First-principles data

Bi₂Br₅Cl (No. 6) | r²SCAN+rVV10 | net magnetic moment μ: 0.00 Bohr magnetons per atom
silver nitrate (No. 161) | HSE06+D3 | volume per atom: 13.0 Å3/atom; vs experiment: AgNO3 (Pbca): volume 12.97 Å³/atom (diffraction)
Ga₅Sb₄P (No. 82) | r2SCAN | theoretical density: 5.36 g/cm^3 | decomposition energy ΔEd (compound minus competing phases): 22 meV per atom | E_coh per atom: 3.05 eV atom⁻¹
ZrMo₆S₈ (No. 1), gap: G0W0, wavelength: 589, thickness: 100 | r²SCAN with independent particles and G0W0's gap, at long wavelengths | independent-particle refractive index in the long-wavelength limit: 4.23 | long-wavelength birefringence in the independent-particle approximation: 0.282
bismuth oxytelluride (No. 139) | r2SCAN | enthalpy of formation: -0.95 eV atom⁻¹
KYHf₂N₄ (No. 166), (0001) surface plane | r2SCAN (remark: may be polar) | E_surf: 1.86 J m⁻²
ScNb₃O₆ (No. 182) | r²SCAN, quasi-harmonic to first order | direction-averaged linear expansion coefficient αL(300 K) computed with the r2SCAN functional: 5.9 ×10⁻⁶ K⁻¹ | average linear thermal expansion coefficient from 300 to 1000 K calculated with r2SCAN: 7.2 ×10⁻⁶ K⁻¹ | r2SCAN Grüneisen parameter γ at room temperature: 1.13 | (∂P/∂T)_V at room temperature (r2SCAN): 2.89 MPa/K
CaCdO₂ (No. 166) | r²SCAN+rVV10 | theoretical density: 5.81 g/cm^3 | decomposition energy ΔEd (compound minus competing phases): 0 meV per atom | E_coh per atom: 4.62 eV atom⁻¹
Cd₂TiNbO₆ (No. 148), gap: HSE06, wavelength: 589, thickness: 500 | r²SCAN with independent particles and HSE06's gap, where absorption reaches 1 per μm (remark: by direct transitions alone, 0.05 eV above the indirect gap) | photon energy at α = 1 × 10⁴ cm⁻¹: 2.86 eV
orthorhombic PtSi (Pnma), (101) surface | r2SCAN | work function φ: 5.05 eV; vs experiment: PtSi (Pnma): work function 5.4 eV (300 K)
Pt₃S₂ (No. 65) | r²SCAN+rVV10 | theoretical density: 12.29 g/cm^3 | decomposition energy ΔEd (compound minus competing phases): 307 meV per atom | E_coh per atom: 5.01 eV atom⁻¹ | density of states at the Fermi level: 0.56 per eV per atom
GaV₃O₉ (No. 15) | r2SCAN | clamped-ion dielectric permittivity ε(∞): 3.82 | lowest optical phonon frequency at Γ: 39 1/cm | ω_max(Γ) with LO–TO splitting: 1054 1/cm